Computed values

CaCu5-type LaCu$_{5}$ [P6/mmm] was studied in DFT-r2SCAN (remark: doubtful: two programs disagree under PBEsol), where its ρ$_{calc}$ equals 8.115 g cm⁻³.

Ag$_{3}$Bi [P$\bar{6}$m2] was studied in DFT (LDA), where its ρ$_{calc}$ equals 11.26 g cm⁻³, its mean nearest-neighbour distance equals 2.843 Å, its a-axis lattice constant equals 3.149 Å, its c equals 9.145 Å and its shortest interatomic distance involving Bi equals 3.087 Å.

MgCdCu$_{2}$O$_{4}$ [Pm] was studied in DFT-r2SCAN, where its ρ$_{calc}$ equals 5.479 g cm⁻³, its mean nearest-neighbour distance equals 1.975 Å, its a-axis lattice constant equals 5.205 Å, its b-axis lattice constant equals 3.416 Å, its c equals 5.617 Å and its interaxial angle β in the conventional cell equals 95.90 degrees.

Within DFT-PBEsol, MoZrTiN$_{3}$ [P3m1] is found to have a ρ$_{calc}$ of 7.453 g cm⁻³, a mean nearest-neighbour distance of 2.152 Å, an a-axis lattice constant of 3.071 Å, a c of 7.561 Å and a ⟨d$_{NN}$⟩ (Mo site, 6-fold coordination) of 2.169 Å.

Ca2ZnF6 [Immm] was studied in DFT-PBEsol, where its ρ$_{calc}$ equals 3.908 g cm⁻³, its mean nearest-neighbour distance equals 2.222 Å, its a-axis lattice constant equals 3.764 Å, its b-axis lattice constant equals 5.287 Å, its c equals 11.08 Å and its ⟨d$_{NN}$⟩ (Zn site, 8-fold coordination) equals 2.216 Å.

TiAl$_{3}$ [Pmm2] was studied in DFT-PBEsol, where its ρ$_{calc}$ equals 3.365 g cm⁻³, its mean nearest-neighbour distance equals 2.775 Å, its a-axis lattice constant equals 2.775 Å, its b-axis lattice constant equals 4.670 Å, its c equals 4.905 Å and its shortest interatomic distance involving Al equals 2.775 Å. In the lab, TiAl3 (I4/mmm) shows a density of 3.4 g/cm³.

Within DFT-PBEsol, In2Ga3N5 [R3m] is found to have a ρ$_{calc}$ of 6.507 g cm⁻³, a mean nearest-neighbour distance of 1.991 Å, an a-axis lattice constant of 3.313 Å, a c of 40.97 Å and a ⟨d$_{NN}$⟩ (N site, 4-fold coordination) of 2.038 Å.

SbBr$_{3}$ [C2/m] was studied in PBE+D3(BJ), where its ρ$_{calc}$ equals 4.410 g cm⁻³, its mean nearest-neighbour distance equals 2.826 Å, its a-axis lattice constant equals 6.991 Å, its b-axis lattice constant equals 12.12 Å, its c equals 6.824 Å and its interaxial angle β in the conventional cell equals 109.7 degrees. Experiment gives SbBr3 (phase not stated) a density of 4.35 g/cm³ (298 K).

La$_{2}$In [P6$_{3}$/mmc] was studied in DFT-PBEsol, where its ρ$_{calc}$ equals 7.023 g cm⁻³, its mean nearest-neighbour distance equals 3.297 Å, its a-axis lattice constant equals 5.542 Å, its c equals 6.980 Å and its La-site bond distance averaged over the first neighbor shell equals 3.567 Å. When it is measured, a = 5.636, c = 7.065 Å (powder).

Ti$_{2}$CSi [Pmmn] was studied in DFT-PBE, where its ρ$_{calc}$ equals 4.237 g cm⁻³, its mean nearest-neighbour distance equals 2.189 Å, its a-axis lattice constant equals 2.996 Å, its b-axis lattice constant equals 4.823 Å, its c equals 7.370 Å and its ⟨d$_{NN}$⟩ (Ti site, 2-fold coordination) equals 2.083 Å.

Al$_{2}$TaSbO$_{8}$ [Cm] was studied in DFT-PBEsol, where its ρ$_{calc}$ equals 5.672 g cm⁻³, its mean nearest-neighbour distance equals 1.862 Å, its a-axis lattice constant equals 12.14 Å, its b-axis lattice constant equals 3.813 Å, its c equals 6.423 Å and its interaxial angle β in the conventional cell equals 107.4 degrees.

CO$_{2}$ [Fd$\bar{3}$m] was studied in DFT-PBEsol, where its ρ$_{calc}$ equals 2.321 g cm⁻³, its mean nearest-neighbour distance equals 1.367 Å, its a-axis lattice constant equals 6.316 Å and its ⟨d$_{NN}$⟩ (C site, 4-fold coordination) equals 1.367 Å. Experimentally, CO2 (solid, Pa-3) has a density of 1.563 g/cm³ (dry ice).

Within DFT-PBEsol, Li$_{2}$VSe$_{2}$ [P$\bar{4}$m2] (spins alternating (100) planes) is found to have a ρ$_{calc}$ of 3.646 g cm⁻³ and a mean nearest-neighbour distance of 2.505 Å.

Within DFT-PBEsol, PdNiCu4Ga4 [P4mm] is found to have a ρ$_{calc}$ of 8.937 g cm⁻³, a mean nearest-neighbour distance of 2.545 Å, an a-axis lattice constant of 3.056 Å, a c of 13.89 Å and a ⟨d$_{NN}$⟩ (Pd site, 14-fold coordination) of 2.805 Å.

Within DFT-PBE, cubic V$_{3}$Si is found to have a ρ$_{calc}$ of 5.743 g cm⁻³, a mean nearest-neighbour distance of 2.426 Å, an a-axis lattice constant of 4.712 Å and a ⟨d$_{NN}$⟩ (Si site, 12-fold coordination) of 2.634 Å. In experiments on V3Si (Pm-3n), the density is 5.7 g/cm³ (A15) and a = 4.725 Å (Cr3Si type).

RuCo$_{2}$TiSi$_{4}$ [R$\bar{3}$m] was studied in DFT-PBE, where its ρ$_{calc}$ equals 6.197 g cm⁻³, its mean nearest-neighbour distance equals 2.389 Å, its a-axis lattice constant equals 3.860 Å, its c equals 23.62 Å and its ⟨d$_{NN}$⟩ (Ti site, 8-fold coordination) equals 2.680 Å.